{"formula": "Ag2CoAl", "sg": "P4/mmm", "case": "under 6 GPa", "xc": "EAM (force field)", "remark": "without LO-TO splitting", "highest phonon wavenumber at q = 0 (without LO–TO splitting) [cm-1]": 307}
{"formula": "Si4Ge3Sn", "sg": "Cm", "case": "+0.8% uniaxial strain along [010]", "xc": "DFT-PBE", "first-shell Ge bond distance (max.) [Å]": 2.599, "average strain perpendicular to the loading direction [%]": -0.161}
{"formula": "BaPbSn2O6", "sg": "P4/mmm", "xc": "r2SCAN+rVV10", "effective mass of electrons [m_0]": 0.25}
{"formula": "Si6C5Ge", "sg": "Cm", "xc": "DFT-PBE", "lattice parameter along the a axis [Å]": 17.00, "b lattice parameter [Å]": 3.165, "lattice parameter c [Å]": 5.665, "theoretical density [g/cm³]": 3.474, "average distance from each atom to its closest neighbor [Å]": 1.935, "β (conventional cell) [deg]": 109.2}
{"formula": "ZrMoO6", "sg": "Pmm2", "case": "(100)-plane biaxial strain: -2%", "xc": "DFT-PBEsol", "electronic DOS in a window of about ±0.2 eV centered on the Fermi energy [states/eV per atom]": 0.953, "elastic strain energy [meV per atom]": 10.90, "average in-plane stress (σ_xx + σ_yy)/2 (tensile > 0) [GPa]": -5.474}
{"formula": "CuCo2GaO4", "sg": "C2/m", "case": "(100)-plane biaxial strain: +0.8%", "xc": "DFT (LDA)", "computed E_gap [eV]": 0.00}
{"formula": "B2 CoAl", "case": "under 10 GPa", "xc": "AM05", "electronic DOS in a window of about ±0.2 eV centered on the Fermi energy [states/eV per atom]": 0.404, "Fermi-surface average of v_F [10⁵ m/s]": 3.308}
{"formula": "Sc7InN8", "sg": "Cmmm", "xc": "DFT (LDA)", "formation energy [eV/atom]": -2.02}
{"formula": "Ni8Ge3Si5", "sg": "Pm", "xc": "DFT-PBEsol", "min. Si–1NN distance [Å]": 2.260, "first-shell Si bond distance (max.) [Å]": 2.730}
{"formula": "InScNAs", "sg": "P3m1", "xc": "DFT (LDA)", "lowest zone-center optical phonon frequency (negative if imaginary) [cm-1]": 83.62}
{"formula": "AgAsO2", "sg": "P4mm", "case": "on the lattice of AgSbO2", "xc": "DFT (LDA)", "remark": "doubtful", "electronic DOS in a window of about ±0.2 eV centered on the Fermi energy [states/eV per atom]": 0.193}
{"formula": "YSc2InN4", "sg": "I4/mmm", "case": "shear strain of +2.25% between the [110] and [001] directions", "xc": "HSEsol", "computed minimum direct band gap [eV]": 1.669}
{"formula": "Ga6InAlN8", "sg": "P-42m", "xc": "DFT-PBEsol", "lattice parameter along the a axis [Å]": 4.544, "lattice parameter c [Å]": 9.071, "theoretical density [g/cm³]": 5.958, "average distance from each atom to its closest neighbor [Å]": 1.944, "min. N–1NN distance [Å]": 1.895, "first-shell N bond distance (max.) [Å]": 2.116}
{"formula": "bilayer Ruddlesden–Popper La3Ni2O7", "sg": "Cmcm", "xc": "DFT (r2SCAN)", "magnetization M [μ_B/atom]": 0.25}
{"formula": "monoclinic Fe3Se4", "sg": "C2/m", "case": "ferromagnetic (010) sheets with alternating magnetization", "xc": "DFT-PBEsol", "electronic DOS in a window of about ±0.4 eV centered on the Fermi energy [states/eV per atom]": 1.090, "largest single-site spin moment (m_max) [μB]": 1.799, "measured": "Fe3Se4 (monoclinic Cr3S4 type, C2/m): ordered moment = 2.27 μB (powder, for Fe, 4.2 K, neutron diffraction)"}
{"formula": "Lu2Fe3Si5", "sg": "Ibam", "xc": "PET-OMat-S (machine-learned potential)", "volume per atom [Å^3/atom]": 14.3}
{"formula": "Si2CGe", "sg": "P3m1", "case": "(0001) biaxial strain, ε_∥ = +3%, ε_⊥ = 0", "xc": "GFN1-xTB (tight binding)", "electronic DOS in a window of about ±0.4 eV centered on the Fermi energy [states/eV per atom]": 0.050, "elastic strain energy [meV per atom]": 21.59, "average in-plane stress (σ_xx + σ_yy)/2 (tensile > 0) [GPa]": 6.573}
{"formula": "alpha-WSi2", "case": "-2.4% axial strain in the [001] direction", "xc": "PET-MAD-S 1.6 (machine-learned potential)", "remark": "without LO-TO splitting", "highest phonon wavenumber at q = 0 (without LO–TO splitting) [cm-1]": 477, "measured": "WSi2 (I4/mmm): highest zone-centre phonon = 450 cm⁻¹ (film, Raman scattering)"}
{"formula": "WMn", "sg": "Pm-3m", "xc": "DFT (r2SCAN)", "remark": "doubtful: it includes the strain energy of another functional's geometry", "ΔE (vs. Cmmm phase) [meV per atom]": 123.8}
{"formula": "Gd2Cr3Co14", "sg": "R-3m", "xc": "PBE+U", "lattice parameter along the a axis [Å]": 8.326, "lattice parameter c [Å]": 12.05}
{"formula": "RbNbO3", "sg": "Pm-3m", "xc": "r2SCAN+rVV10", "volume per atom [Å^3/atom]": 13.1, "measured": "RbNbO3 (P-1): volume = 17.24 Å³/atom (diffraction)"}
{"formula": "LiFeP", "sg": "P4/nmm", "case": "-3% uniaxial strain along [001]", "xc": "DFT (r2SCAN)", "computed E_gap [eV]": 0.00}
{"formula": "InGaSb2", "sg": "P3m1", "xc": "PET-OMAD-S (machine-learned potential)", "remark": "without LO-TO splitting", "highest phonon wavenumber at q = 0 (without LO–TO splitting) [cm-1]": 197}
{"formula": "NaAgI2O6", "sg": "Pc", "xc": "MACE-MPA-0 (machine-learned potential)", "remark": "doubtful: it relaxed to a cell whose proportions differ from the given one's by over 8%; without LO-TO splitting", "highest phonon wavenumber at q = 0 (without LO–TO splitting) [cm-1]": 757}